First-principles data

cubic Li2AgSb [Fm-3m, No. 225] / PET-MAD-S 1.6 (machine-learned potential) (remark: without LO-TO splitting) / highest optical phonon frequency at Γ 315 1/cm
rhombohedral magnesium metagermanate (MgGeO3) [R-3, No. 148], on the lattice of MgSiO3 / LDA (remark: without LO-TO splitting) / highest optical phonon frequency at Γ 806 1/cm; vs measured: unstrained MgGeO3 (R-3): highest zone-centre phonon = 722 cm⁻¹ (powder, Raman and infrared spectroscopy)
NaCl-type indium antimonide, +1% uniaxial strain along [111], other dimensions held / PBEsol (remark: without LO-TO splitting) / highest optical phonon frequency at Γ 109 1/cm; vs measured: unstrained InSb (zinc blende, F-43m): highest zone-centre phonon = 180 cm⁻¹ (Raman spectroscopy)
tetragonal Sr4As2O [I4/mmm, No. 139], +3% uniaxial strain along [110], other dimensions held / PBEsol (remark: without LO-TO splitting) / highest optical phonon frequency at Γ 328 1/cm
orthorhombic NbWAl6 [Cmmm, No. 65] / MACE-MPA-0 (machine-learned potential) (remark: without LO-TO splitting) / highest optical phonon frequency at Γ 368 1/cm
orthorhombic ordered Ge0.25Si0.75 [Pmc2_1, No. 26], +6.75% shear strain between [001] and [100] / GFN1-xTB (tight binding) (remark: without LO-TO splitting) / highest optical phonon frequency at Γ 437 1/cm; vs measured: Ge0.25Si0.75 (diamond-type random alloy, Fd-3m): highest zone-centre phonon = 502 cm⁻¹ (film, 300 K, Raman scattering)
trigonal Li3LaBi2 [P-3m1, No. 164], +1% biaxial strain in the (0001) plane / PBE+D3(BJ) (remark: without LO-TO splitting) / highest optical phonon frequency at Γ 371 1/cm
NaHS [P21/m] / LDA (remark: without LO-TO splitting) / highest optical phonon frequency at Γ 2375 1/cm